Calculated properties

## CaN2Zn2 (No. 164)
revPBE results
computed bandgap: 0.87 eV
lab value: band gap = 1.9 eV (crystalline CaN2Zn2, powder, 300 K, optical absorption)

## TiSiC2 (P3m1), -2% uniaxial strain along [0001]
GGA-PBEsol results
computed bandgap: 1.06 eV

## ZnTe (F-43m), +1% biaxial strain in the (001) plane, other dimensions held
PBE0 results
computed bandgap: 2.77 eV
lab value: unstrained ZnTe (sphalerite, F-43m): band gap = 2.25 eV (at Γ)

## GaB2As2Sb (I-4m2)
HSE06@PBE results
computed bandgap: 0.91 eV

## rock salt BaS, ε_biax = +2% in the (001) plane, all other strains zero
GW (G₀W₀@PBE) results
computed bandgap: 3.54 eV
lab value: unstrained BaS (rock salt, Fm-3m): band gap = 3.8 eV (indirect)

## Al2RhRu (No. 123), periodic 1/1 multilayer
GGA-PBEsol results
computed bandgap: 0.00 eV

## delta-AlHO2 (No. 31), (001) in-plane biaxial strain of +3%
PBE+D3(BJ) results
computed bandgap: 5.15 eV

## Al3Mo2 (No. 139), fixed Ru2Al3 cell
GGA-PBEsol results
computed bandgap: 0.00 eV

## Mg3Sb2 (C2/m)
GLLB-SC results
computed bandgap: 0.97 eV
lab value: Mg3Sb2 (α, P-3m1): band gap = 0.82 eV (298 K)

## BiCs (No. 123)
GGA-PBE results
computed bandgap: 0.00 eV

## AuLi3 (No. 225)
SCAN results
computed bandgap: 0.00 eV

## La2O2Te (I4/mmm), +1.5% biaxial strain in the (001) plane
GGA-PBEsol results
computed bandgap: 2.01 eV

## L12 InPt3 (No. 221), (001) in-plane biaxial strain of -1.5%
LDA results
computed bandgap: 0.00 eV
lab value: unstrained InPt3 (Cu3Au type, Pm-3m): band gap = 0 eV (a metal, no gap)

## Ga3Pt (Pm-3n), on the lattice of Ti3Pt
LDA results
computed bandgap: 0.00 eV

## marcasite FeS2 (No. 58)
PBE0 results
remark: doubtful: the step to a band edge, which was taken from another method's bands, may not hold here
computed bandgap: 2.81 eV

## AlCoNbRh (No. 99)
WC results
computed bandgap: 0.00 eV